| Compound | Space group | lab value | Functional | Atomic volume [Å³/atom] |
|---|---|---|---|---|
| ScGaAl2N4 | P4mm | - | DFT-PBEsol | 9 |
| zinc-blende cadmium telluride | - | volume 34.01 Å³/atom (diffraction) | DFT (LDA) | 33 |
| NbSiC2 | P-4m2 | - | DFT-PBEsol | 12 |
| Al | Fm-3m | volume 16.60 Å³/atom (diffraction) | DFT-PBE | 17 |